Computed values

Crystal & Space group & Theory & Remark & Result & measured \\
\hline
AgAl2CuTe4 & I-4 & hybrid DFT (HSE06) & - & calculated smallest direct gap 2.07 eV & - \\
FHNaO4PSn & P2_1/c & hybrid DFT (HSE06) & - & calculated smallest direct gap 4.89 eV & - \\
thallium indium disulfide-III & P6_3/mmc & DFT (r2SCAN) & - & calculated smallest direct gap 1.72 eV & TlInS2 (layered, C2/c): smallest direct gap 2.58 eV (10 K, absorption and reflection spectroscopy) \\
TmOBr & P4/nmm & HSE06+D3 & 4f levels left out & calculated smallest direct gap 5.50 eV; bandgap calculated with spin–orbit coupling (SOC) 5.36 eV & - \\
Al4Ga2O9 & C2/m & hybrid DFT (HSE06) & - & calculated smallest direct gap 5.63 eV & - \\
Bi3GaO6 & Cmc2_1 & r²SCAN+rVV10 & - & calculated smallest direct gap 2.50 eV & - \\
Li2Mn2(PO4)3 & P-1 & r²SCAN+U & - & calculated smallest direct gap 1.36 eV & - \\
zinc orthostannate (Zn2SnO4) & R-3 & hybrid DFT (HSE06) & - & calculated smallest direct gap 2.93 eV; bandgap calculated with spin–orbit coupling (SOC) 2.93 eV & - \\